[revPBE] Li4Cl3Br in Cmmm, -3% uniaxial strain along [100]: volume = 18.8 A^3/atom
[HSE03] W3Se4, isolated sheet (remark: doubtful: this k-mesh is coarse for a metal): work function φ = 4.57 eV
[DFT-PBEsol] A15 Cr3Si: ΔE_f = -0.40 eV atom⁻¹ [expt.: formation enthalpy = -30 kcal/mol (298 K)]
[PET-OMAD-S (machine-learned potential)] TiNbAlC in P-3m1, +3.6% uniaxial strain along [0001]: E(ε) − E(0) = 12.59 meV atom⁻¹, uniaxial stress σ (positive in tension) = 7.986 GPa
[DFT-PBE] monoclinic Li2ScSbS4 in C2/m: effective mass of electrons = 0.90 m0
[DFT-PBEsol] cubic MnRhPdSn in F-43m, at 15 GPa: DOS near E_F (about ±0.2 eV) = 0.616 states/eV per atom, average Fermi velocity = 4.739 10⁵ m/s, spin polarization near the Fermi level = -23.35 %, maximum site-projected spin moment = 3.642 Bohr magnetons
[DFT-r2SCAN] FeInO3 in R32 (remark: not the ground state): net magnetic moment μ = 1.00 Bohr magnetons per atom
[DFT-PBE] cubic Co3O4 in Fd-3m, -3% biaxial strain in the (001) plane: maximum site-projected spin moment = 2.259 Bohr magnetons, average in-plane stress (tensile positive) = -9.221 GPa [expt.: unstrained Co3O4 (normal spinel, Fd-3m): ordered moment = 3.02 μB (for Co)]
[DFT (LDA)] trigonal In2AlSb3 in P3m1 (remark: doubtful: the gap is so narrow that the bands may be crossed or inverted): computed E_g = 0.08 eV
[DFT-PBE] Ir2Cu3Al3 in P-6m2, at 4 GPa: DOS near E_F (about ±0.2 eV) = 0.407 states/eV per atom
[DFT-r2SCAN] cubic La2O3 in Ia-3: volume = 18.4 A^3/atom [expt.: volume = 18.62 Å³/atom (diffraction)]
[WC] orthorhombic Hf3NbO8 in Amm2, +2.25% biaxial strain in the (001) plane, other dimensions held (remark: doubtful): DOS near E_F (about ±0.4 eV) = 0.305 states/eV per atom
[DFT-PBE] monoclinic HfZr3TiN5 in Cm, +1.2% uniaxial strain along [001]: computed E_g = 0.00 eV
[DFT-PBE] KLaHf2O6 in Pmm2 (remark: doubtful): hole conductivity effective mass (directional harmonic mean) = 2.115 m0
[optB88-vdW] monoclinic VWS4 in Cm: DOS near E_F (about ±0.2 eV) = 0.484 states/eV per atom
[Tersoff (force field)] tetragonal CSi3 in P-4m2, at 3 GPa: volume = 14.1 A^3/atom